[DFT-PBEsol] HfSr2GeO6 (Fm-3m): mean electronic dielectric constant ε_∞ = 4.331, orientationally averaged refractive index in the long-wavelength limit = 2.081, birefringence n_∥ − n_⊥ relative to the optic axis = 0.000
[B3LYP] Al3In3P3Sb2As (P31m), (10-10)-oriented surface, 6.3 Å thick layer: computed E_g (direct) = 1.982 eV
[DFT-PBEsol] NaI (I4/mmm), Hg_Na center, -1.2% (001) epitaxial strain, dopant fraction 1/16: ΔE_sub = 2.87 eV
[DFT-r2SCAN] PbSnS2 (P4/mmm), (110)-oriented surface, 14.6 Å thick layer: VBM depth below vacuum = 3.56 eV
[DFT-r2SCAN] HgCd2SeTe2 (P3m1), Hg_Se^{×} center, 24-atom supercell, elemental reference states: formation energy E_f = 2.95 eV
[DFT-r2SCAN] AlF3 (Pm-3m), neutral F interstitial, 32-atom cell, F-rich (remark: doubtful: it includes the strain energy of another functional's geometry): formation energy E_f = 1.68 eV
[PBE+D3(BJ)] β-InSe (P63/mmc): unit cell dimension a = 4.033 Å, lattice constant c = 16.78 Å, crystal density = 5.448 g/cm³, mean nearest-neighbour distance = 2.661 Å, average interlayer spacing = 8.388 Å [experimental value: a = 4, c = 16.62 Å (β, exfoliated flakes, X-ray diffraction), density = 5.55 g/cm³ (hexagonal)]
[DFT-PBE] WTaS4 (P-6m2): mean density of states in a window of roughly ±0.4 eV centred on E_F = 0.333 states/eV per atom
[WC] wurtzite AlAs, (10-10)-oriented surface, 10.4 Å thick layer (remark: doubtful: it includes the strain energy of another functional's geometry): γ_surf = 0.70 J/m^2
[DFT (LDA)] Mo2WNbO8 (P1): E_f = -2.46 eV atom⁻¹
[DFT-r2SCAN] Co5Pd (P-6m2): mean density of states in a window of roughly ±0.4 eV centred on E_F = 0.828 states/eV per atom, spin polarisation near the Fermi level = -67.21 %, maximum local spin moment = 1.934 Bohr magnetons
[PET-OMat-S (machine-learned potential)] rhombohedral In2ZnS4, In_Zn^{×} center, 28-atom supercell, elemental reference states (remark: doubtful: it includes the strain energy of another functional's geometry): formation energy E_f = 0.02 eV
[DFT-PBE] fcc CrH2, Zr_Cr center, 1/8 substitution (remark: not the ground state): unit cell dimension a = 4.210 Å, average of the 8 shortest interatomic distances from the doping site = 2.015 Å, change in cell volume per atom = 7.362 %
[r2SCAN+SOC] Ga3PBi2 (Imm2), (100) surface, 6.4 Å film: workfunction = 4.52 eV
[RPBE] zinc-blende GaN (F-43m): V/N = 12.0 Å3/atom [experimental value: GaN (P63mc): volume = 11.52 Å³/atom (diffraction)]
[rev-vdW-DF2] AlBN2 (Cm), C substituting for N (4-fold site), 1 in 16: cell spin magnetic moment = 1 Bohr magnetons, maximum local spin moment = 0.333 Bohr magnetons
[DFT-PBE] NbW4 (R-3m), (0001) surface, 13.9 Å film: γ_surf = 3.39 J/m^2
[DFT (LDA)] AlMn2As (P21), (100)-oriented surface, 14.1 Å thick layer: mean density of states in a window of roughly ±0.2 eV centred on E_F = 0.793 states/eV per atom, spin polarisation near the Fermi level = -2.34 %, maximum local spin moment = 2.852 Bohr magnetons
[SCAN] MgGaAlO4 (R3m), (11-20)-oriented surface, 7.9 Å thick layer (remark: doubtful: it includes the strain energy of another functional's geometry): γ_surf = 1.20 J/m^2
[DFT-PBEsol] GaAlNP (P3m1), (11-20) surface, 3.5 Å film: mean nearest-neighbour distance = 1.919 Å, slab thickness between the outermost nuclei = 2.774 Å, minimum nearest-neighbour distance = 1.775 Å
[RPBE] CrLiSSe (R3m), S_Se^{×} center, 28-site supercell: cell spin magnetic moment = 21 Bohr magnetons, maximum local spin moment = 2.977 Bohr magnetons
[DFT-r2SCAN] GaIn3Te2Se2 (C2), (100)-oriented surface, 4.1 Å thick layer: electron affinity = 3.84 eV
[DFT-PBEsol] ZrHfGe2Si2 (C2): V/N = 16.7 Å3/atom
[revPBE] HfZr3Au6In6 (Fmm2), neutral Zr interstitial, 32-atom cell: mean density of states in a window of roughly ±0.4 eV centred on E_F = 0.577 states/eV per atom